{"formula": "MnP-type FeAs", "sg": "Pnma, No. 62", "xc": "LAK", "largest atomic spin magnetic moment [μB]": 1.924, "measured": "ordered moment 0.5 μB (MnP type, for Fe, double-helical magnetic order)"}
{"formula": "KMgSb", "sg": "P4/nmm", "case": "-4.5% biaxial strain in the (110) plane", "xc": "GGA-PBE", "harmonic mean of the directional hole effective masses [m0]": 0.532, "E(ε) − E(0) [meV per atom]": 22.79, "average in-plane stress (tensile positive) [GPa]": -2.738}
{"formula": "GeSi2O6", "sg": "C2", "case": "+3% uniaxial strain along [100]", "xc": "GGA-PBE", "average volume per atom [Å^3/atom]": 14}
{"formula": "ordered Ba₀.₅Sr₀.₅Cl₂", "sg": "P4/mmm, No. 123", "xc": "TPSS", "theoretical band gap [eV]": 5.5}
{"formula": "Ca1 Si2", "sg": "Pnma, No. 62", "case": "with the lattice vectors of BaSi₂", "xc": "GGA-PBEsol", "mean distance to the closest neighbouring atom [Å]": 2.697, "average distance from the Ca site to the atoms in its nearest-neighbour shell [Å]": 3.461}
{"formula": "Na2TaNbO6", "sg": "R-3", "case": "-3% uniaxial strain along [0001]", "xc": "DFT-LDA", "E(ε) − E(0) [meV per atom]": 7.038, "tension-positive uniaxial stress [GPa]": -6.557}
{"formula": "ordered Ga₀.₅Al₁.₅O₃", "sg": "Cm, No. 8", "case": "+2% (100) biaxial strain", "xc": "GGA-PBE", "theoretical minimum direct band gap [eV]": 3.749, "measured": "Ga0.5Al1.5O3 (alloy, R-3c): band gap 7.88 eV (film, XPS energy-loss onset)"}
{"formula": "Ba2HfTaO6", "sg": "P4/mmm", "case": "-3.6% uniaxial strain along [001], other dimensions held", "xc": "PET-MAD-S 1.6 (machine-learned potential)", "E(ε) − E(0) [meV per atom]": 22.79, "tension-positive uniaxial stress [GPa]": -15.17}